First-principles data

Pb2ZnF6 (Immm) by rev-vdW-DF2 → density 7.215 g/cm³, mean nearest-neighbour (NN) spacing 2.231 Å, a-axis lattice constant 4.201 Å, unit cell dimension b 5.551 Å, unit-cell parameter c 11.72 Å, mean Pb-site bond distance (CN = 6) 2.511 Å
TlSbO₃ (R3̄, No. 148) by r2SCAN → density 6.883 g/cm³, mean nearest-neighbour (NN) spacing 2.108 Å, a-axis lattice constant 5.332 Å, unit-cell parameter c 22.00 Å, mean Tl-site bond distance (CN = 6) 3.091 Å; vs expt.: a = 5.315, c = 21.514 Å (powder, X-ray diffraction)
BaCaTi₂O₆ (P4/mmm, No. 123) by PBE → density 4.935 g/cm³, mean nearest-neighbour (NN) spacing 2.122 Å, a-axis lattice constant 3.963 Å, unit-cell parameter c 7.909 Å, mean Ca-site bond distance (CN = 12) 2.748 Å
Lu₂ScAlO₆ (P4/mmm, No. 123) by PBEsol → density 7.869 g/cm³, mean nearest-neighbour (NN) spacing 2.009 Å, a-axis lattice constant 5.336 Å, unit-cell parameter c 3.838 Å, mean Lu-site bond distance (CN = 12) 2.684 Å
CuInO₂ (P3m1, No. 156) by PBEsol → density 6.411 g/cm³, mean nearest-neighbour (NN) spacing 2.060 Å, a-axis lattice constant 3.430 Å, unit-cell parameter c 5.349 Å, mean In-site bond distance (CN = 4) 2.122 Å
cubic SrF₂, under biaxial strain of -2% in the (110) plane by PBEsol → density 4.450 g/cm³, mean nearest-neighbour (NN) spacing 2.460 Å, minimum first-shell coordination distance d_min of F 2.460 Å, maximum first-shell bond length around fluorine 2.498 Å, strain along the (110) plane normal 1.763 %; vs expt.: unstrained SrF2 (Fm-3m): density 4.24 g/cm³ (theoretical full density)
dhcp Mg (P63/mmc) by PBEsol → density 1.788 g/cm³, mean nearest-neighbour (NN) spacing 3.158 Å, a-axis lattice constant 3.186 Å, unit-cell parameter c 10.27 Å, mean Mg-site bond distance (CN = 12) 3.172 Å; vs expt.: Mg (hcp, P63/mmc): density 1.738 g/cm³ (293 K)
Co (Fm-3m) by PBEsol → density 9.398 g/cm³, mean nearest-neighbour (NN) spacing 2.451 Å, a-axis lattice constant 3.466 Å, mean Co-site bond distance (CN = 12) 2.451 Å; vs expt.: density 8.7 g/cm³ (β, fcc (A1), 291 K), a = 3.54 Å (γ, fcc, high-temperature phase)
K₂NiZrO₄ (F4̄3m, No. 216) by PBE → density 2.781 g/cm³, mean nearest-neighbour (NN) spacing 2.347 Å, a-axis lattice constant 8.869 Å, mean Ni-site bond distance (CN = 4) 1.895 Å
TaTiCrC (P3̄m1, No. 164) by LDA → density 9.820 g/cm³, mean nearest-neighbour (NN) spacing 2.250 Å, a-axis lattice constant 2.987 Å, unit-cell parameter c 12.82 Å, mean Ti-site bond distance (CN = 3) 2.107 Å
BaCaNb₂O₆ (P4/mmm, No. 123) by r2SCAN → density 5.747 g/cm³, mean nearest-neighbour (NN) spacing 2.175 Å, a-axis lattice constant 4.049 Å, unit-cell parameter c 8.091 Å, mean Nb-site bond distance (CN = 6) 2.024 Å
Ta₃WC₄ (C2/c, No. 15) by LDA → density 15.25 g/cm³, mean nearest-neighbour (NN) spacing 2.177 Å, a-axis lattice constant 10.72 Å, unit cell dimension b 6.215 Å, unit-cell parameter c 5.369 Å, ∠(a, c) of the conventional cell 109.5 °
In₃AlP₃As (Amm2, No. 38) by PBEsol → density 4.540 g/cm³, mean nearest-neighbour (NN) spacing 2.451 Å, a-axis lattice constant 8.236 Å, unit cell dimension b 8.243 Å, unit-cell parameter c 11.62 Å
ordered In₀.₅Ga₀.₅Sb (Ima2, No. 46) by PBE → density 5.340 g/cm³, mean nearest-neighbour (NN) spacing 2.744 Å, a-axis lattice constant 9.098 Å, unit cell dimension b 9.108 Å, unit-cell parameter c 12.85 Å
SrCd2P2 (P-3m1) by PBE → density 5.113 g/cm³, mean nearest-neighbour (NN) spacing 2.753 Å, a-axis lattice constant 4.380 Å, unit-cell parameter c 7.319 Å, mean P-site bond distance (CN = 7) 2.882 Å; vs expt.: a = 4.338 Å (powder, Guinier X-ray diffraction)
CrNiO2 (P3m1) by PBE → density 6.025 g/cm³, mean nearest-neighbour (NN) spacing 2.059 Å, a-axis lattice constant 3.034 Å, unit-cell parameter c 14.80 Å, mean Cr-site bond distance (CN = 6) 2.077 Å